Simulation summary

crystal; symmetry; case; theory; net moment [μB/atom]; lab value
MnFeCoNi9; Amm2; -; r2SCAN; 1.24; -
CoNiO4; -; 2D sheet, uniaxial Δa/a0 = -1%, with a the shortest lattice vector; HSE06; 0.17; -
FeCoPtNi; Pmmm; 3 GPa; PBE; 1.37; FeCoPtNi (alloy, Fm-3m) at ambient pressure: saturation moment per atom 1.452 μB (50 K, isothermal magnetization)
FePtAuNi; Pmmm; -; WC; 0.00; -